r2SCAN gives MnP3Pt7Sr2 (I-4m2) a log moment slope with log volume of 0.06 and a hydrostatic bulk modulus of 153 GPa.

r2SCAN gives EuKS4Si (P2_1/m) a log moment slope with log volume of 0.22 and a hydrostatic bulk modulus of 22.4 GPa.

r2SCAN gives Co2SbSc (Fm-3m) a log moment slope with log volume of 1.12 and a hydrostatic bulk modulus of 147 GPa.

r2SCAN gives InSr5 (C2/m) a log moment slope with log volume of -0.03 and a hydrostatic bulk modulus of 14.5 GPa.

r²SCAN+U gives BaSr4Fe5O15 (P4/mmm) a log moment slope with log volume of 0.26 and a hydrostatic bulk modulus of 161 GPa.

r²SCAN+rVV10 predicts that NiPS4 (C2/m) has a log moment slope with log volume of 0.07 and a hydrostatic bulk modulus of 30.3 GPa.

r2SCAN predicts that CaIrO3 (R-3c) has a log moment slope with log volume of 0.05 and a hydrostatic bulk modulus of 188 GPa. Experimentally, CaIrO3 (Cmcm) has a bulk modulus of 180.2 GPa (powder, in situ x-ray diffraction under pressure).

r2SCAN predicts that Mg2Ni2Y3 (Cmmm) has a log moment slope with log volume of 0.58 and a hydrostatic bulk modulus of 56.3 GPa.